DFT results

When kesterite Ag2ZnSiSe4 is calculated with r2SCAN meta-GGA, the mean electronic relative permittivity is 7.054 and the long-wavelength refractive index (mean over directions) is 2.656. We ran TASK on GaAl3As2PSb [Pm] (-1% biaxial strain in the (001) plane) and found that its calculated smallest direct gap is 1.020 eV. When silver aluminum ditelluride [Pmn2_1, orthorhombic] ((100) biaxial strain, ε = +0.8%) is calculated with PET-OMat-S (machine-learned potential), the volume is 32.2 Å³ per atom. In the lab, unstrained AgAlTe2 (I-42d) shows a volume of 29.31 Å³/atom (diffraction). We ran DFT (PBEsol) on Al2 Ca1 Si2 [P6_3/mmc, hexagonal] and found that its resistivity at 300 K is 24.2 μΩ cm. When ordered CdS0.6Se0.4 [I-4m2, tetragonal] (uniaxially strained by +2% along [001]) is calculated with HSE06 hybrid DFT, the mean transverse strain is -0.816 %. We ran DFT (PBEsol) on Ir1 Ti1 [Pnma, orthorhombic] and found that its formation energy is -0.78 eV per atom. We ran HSE06 hybrid DFT on Ag1 S1 Se1 Y1 [Cm, monoclinic] and found that its mean distance from S to its 5 nearest neighbours is 2.706 Å and its mean distance from Se to its 5 nearest neighbours is 2.814 Å. We ran PET-OMat-S (machine-learned potential) on Ag3 Ga1 [Pm-3m, cubic] (remark: without LO-TO splitting) and found that its highest zone-center phonon frequency is 150 cm⁻¹.